Within DFT (PBEsol), TaMoCN [P3m1] (shear strain of +3.6% between the [0001] and [1-100] directions) is found to have a DOS within ~0.2 eV of EF of 0.257 states/eV per atom, an average Fermi velocity of 3.613 10⁵ m/s, an energy relative to the unstrained structure of 11.47 meV per atom and a shear stress of 9.729 GPa.
ZrSi3C2Ge2 [P3m1] was studied in r2SCAN+rVV10, where its DOS within ~0.2 eV of EF equals 0.346 states/eV per atom.
Within DFT-LDA, a 2D sheet of CeTe3 (-1% equibiaxial in-plane strain) (remark: doubtful) is found to have a DOS within ~0.2 eV of EF of 1.608 states/eV per atom and a spin polarization around the Fermi energy of 79.78 %.
Sr2HfPbO6 [Fm-3m] (at a pressure of 1.5 GPa) was studied in r2SCAN meta-GGA (remark: doubtful), where its CBM effective mass equals 0.35 m_0.
ZnGeO2 [P4/nmm] was studied in rVV10, where its volume per atom equals 15 Å^3/atom.
TiAl3-type TaPd3 was studied in DFT (PBEsol), where its volume per atom equals 15 Å^3/atom. In experiments on it, the volume is 15.01 Å³/atom (diffraction).
B1 YN was studied in WC, where its volume per atom equals 14 Å^3/atom. When it is measured, the volume is 14.50 Å³/atom (diffraction).
Within DFT (PBE), Cu2O [Pn-3m] (+3% biaxial strain parallel to (001)) is found to have a calculated direct band gap of 0.329 eV. In experiments on unstrained Cu2O (Pn-3m), the band gap is 2.17 eV (0 K, direct).
Within rSCAN, B1 LiF (at a pressure of 10 GPa) is found to have a volume per atom of 7 Å^3/atom. As measured, LiF (Fm-3m) at ambient pressure has a volume of 8.17 Å³/atom (diffraction).
A 2D sheet of CdI2 (-1% equibiaxial in-plane strain) was studied in GLLB-SC (remark: doubtful), where its hole effective mass (harmonic mean over directions) equals 0.845 m_0.
A sheet of NbWMoS6 was studied in optB86b-vdW, where its workfunction equals 6.0 eV.
Within PET-OMAD-S (machine-learned potential), ZrTi3Se5Te3 [P3m1] (remark: doubtful: it includes the strain energy of another functional's geometry) is found to have an E_form of -1.0 eV per atom.
Within DFT (PBEsol), SnGeSi2O8 [Pmmm] is found to have a volume per atom of 9 Å^3/atom.
Within WC, a 2D sheet of ZrS2 is found to have a lowest optical phonon frequency at Γ (imaginary shown as negative) of 153.6 cm⁻¹.
Within HSE06 hybrid DFT, SnO2 [P42/nmc] (at the lattice parameters of ZrO2) is found to have a calculated VBM–CBM gap of 2.2 eV. As measured, unstrained SnO2 (tetragonal, P42/mnm) has a band gap of 3.6 eV.
Within DFT (PBEsol), C40 TaSi2 (-2.25% biaxial strain parallel to (11-20)) is found to have an out-of-plane strain ε⊥ for the (11-20) orientation of 1.069 %.
Pd2Si [P-62m] (+1.2% axial strain in the [1-100] direction) was studied in r2SCAN meta-GGA, where its unit cell dimension a equals 6.528 Å, its c-axis lattice parameter equals 3.483 Å, its ρ_calc equals 9.408 g/cm³, its average nearest-neighbor distance equals 2.465 Å, its shortest center-to-vertex distance in the Pd coordination polyhedron equals 2.411 Å and its longest Pd bond length in the first coordination shell equals 2.854 Å. Experiment gives unstrained Pd2Si (Fe2P type, P-62m) a = 6.493 Å. Experiment gives unstrained Pd2Si (P-62m) a density of 9.59 g/cm³.
Within r2SCAN meta-GGA, Cu2MnGaTe4 [I-4] (remark: doubtful: it includes the strain energy of another functional's geometry) is found to have an E_form of -0.3 eV per atom.
Within WC, LiFeNb2O6 [Pmm2] (at 8 GPa) is found to have a DOS within ~0.2 eV of EF of 0.395 states/eV per atom, a spin polarization around the Fermi energy of -82.75 % and a maximum atom-resolved spin moment of 3.324 μ_B.
Within DFT (PBEsol), TaNb3N4 [Pmm2] (+3% biaxial strain in the (001) plane) is found to have a volume per atom of 11 Å^3/atom.
SrPbHf2O6 [I4mm] was studied in MACE-MPA-0 (machine-learned potential), where its E_form equals -3.1 eV per atom.
LaFe2Ge2 [I4/mmm] was studied in DFT (PBE), where its volume per atom equals 17 Å^3/atom.
MgZnO2 [P3m1] was studied in MACE-MPA-0 (machine-learned potential), where its E_form equals -2.2 eV per atom.
LiCuO [I4/mmm] (shear strain of +3.38% between the [110] and [001] directions) was studied in PBEsol+D3(BJ), where its CBM effective mass equals 0.57 m_0.
Within r2SCAN meta-GGA, Ru4Ge3Si [R3] (-2% biaxial strain parallel to (0001)) is found to have an out-of-plane strain ε⊥ for the (0001) orientation of 1.261 %.
Within DFT (PBEsol), CoPt [Imm2] is found to have a calculated VBM–CBM gap of 0.0 eV. As measured, CoPt (phase not stated) has a band gap of 0 eV (metallic, no gap).
InGaN2 [R3m] (at 1 GPa) was studied in HSE06@PBE, where its calculated VBM–CBM gap equals 1.2 eV. Experiment gives In0.5Ga0.5N (alloy, wurtzite, P63mc) a band gap of 1.75 eV (film, 295 K, optical absorption).
Within SevenNet-0 (machine-learned potential), tetragonal BaTiO3 (-1.5% biaxial strain parallel to (100)) is found to have a lowest optical phonon frequency at Γ (imaginary shown as negative) of -164.6 cm⁻¹.
Within DFT (PBE), LiFeO2 [R-3m] is found to have a DOS within ~0.2 eV of EF of 0.653 states/eV per atom, an average Fermi velocity of 0.533 10⁵ m/s, a spin polarization around the Fermi energy of -100 % and a maximum atom-resolved spin moment of 0.948 μ_B. Measurements on LiFeO2 (tetragonal, I41/amd) find an ordered moment of 4.5 μB (for Fe, 77 K).
Co3NiSiSn [P3m1] was studied in SevenNet-0 (machine-learned potential), where its single-crystal elastic constant C11 equals 254.2 GPa, its single-crystal elastic constant C12 equals 217.8 GPa, its single-crystal elastic constant C13 equals 132.0 GPa, its single-crystal elastic constant C33 equals 235.3 GPa and its single-crystal elastic constant C44 equals 35.60 GPa.
Within r2SCAN meta-GGA, SiC [Pm] is found to have a calculated VBM–CBM gap of 0.0 eV. Experiment gives SiC (α, P63mc) a band gap of 3.03 eV (0 K, indirect).
Within DFT-LDA, NbMoSSe3 [P3m1] (remark: doubtful: it includes the strain energy of another functional's geometry) is found to have an E_form of -0.9 eV per atom.